Calculated properties

Compound	Symmetry	Case	Method	Remark	Result	experiment
Cs2RhF4Cl2	I4/mmm	neutral Cl interstitial, 36-atom cell	HSE06	-	computed maximum bandgap in the neighbourhood of the Fermi energy 1.045 eV; computed gap between the highest occupied and lowest unoccupied levels 0.568 eV; net magnetic moment of the simulation cell (spin only) 3 μB; largest atomic spin magnetic moment 0.711 μB	-
ordered Mg0.25Zn0.75S0.5Te0.5	P3m1	V(Te)^0 center (site 2 of 4), 48-atom cell	HSE06	-	computed maximum bandgap in the neighbourhood of the Fermi energy 1.017 eV; computed gap between the highest occupied and lowest unoccupied levels 1.017 eV	-
ZnGeO3 ilmenite	-	Au(Zn) center, 1 in 8	HSE06	doubtful	computed maximum bandgap in the neighbourhood of the Fermi energy 1.549 eV	-
CaF2	P-62m	-	HSE06	-	computed maximum bandgap in the neighbourhood of the Fermi energy 9.301 eV; computed gap between the highest occupied and lowest unoccupied levels 9.301 eV	CaF2 (Fm-3m): band gap = 12.0 eV